GaCsSe3 in Cc, No. 9 | r2SCAN | theoretical band gap 2.09 eV [measured: GaCsSe3 (P21/c): optical gap 2.17 eV (at an unstated temperature, by diffuse reflectance, on a powder)]
ordered In0.2Ga0.4Al0.4P in C222, No. 21 | HSE06 | energy of formation -0.55 eV per atom
ordered Ga0.5Al0.5Sb0.25As0.75 in P3m1, No. 156 | HSE06 | theoretical smallest direct gap 0.777 eV
DyAgCu4 in F-43m | HSE06 (remark: doubtful: the cells may be in different spin or electronic states, so their differences needn't come from the stated change) | net moment 0.80 μB per atom [measured: saturation moment per atom 1.47 μB (AuBe5 type, polycrystal, 4.2 K, extrapolated to infinite field, Faraday magnetization)]
Hf5ZrS3 in R3 | r2SCAN | bulk modulus 137 GPa
UO2F2 in R-3m, No. 166 | LDA | hole mass (harmonic mean over directions) 4.172 m_e
ordered PbGe0.75Sn0.25 in Cmm2, No. 35 | PET-OMat-S (machine-learned potential) (remark: doubtful: it relaxed to a cell whose proportions differ from the given one's by over 8%) | volume 34.6 Å³ per atom
CaPb2Hf3O9 in Cmmm, at 1.5 GPa | DSH | theoretical smallest direct gap 5.015 eV
C12H24N2Te2 in P-1 | r²SCAN+D3(BJ) | theoretical band gap 1.11 eV
Hf3SSe5 in P31m, No. 157 | LDA (remark: doubtful: the gap is so narrow that the bands may be crossed or inverted) | theoretical smallest direct gap 1.075 eV
ordered BaZn3.5Cd0.5 in P-4m2, No. 115, under uniaxial strain of +2% in the [110] direction | r2SCAN | lattice constant a 4.541 Å | lattice constant c 11.05 Å | density 6.162 g/cm³ | mean distance to the nearest neighbour 2.814 Å | shortest distance from Ba to its first shell of neighbours 3.431 Å | longest distance from Ba to its first shell of neighbours 3.932 Å
RhCuF6 in Cm | SevenNet-l3i5 (machine-learned potential) (remark: doubtful: it includes the strain energy of another functional's geometry) | energy relative to the C2/m order with 100% unlike pairs 48.99 meV/atom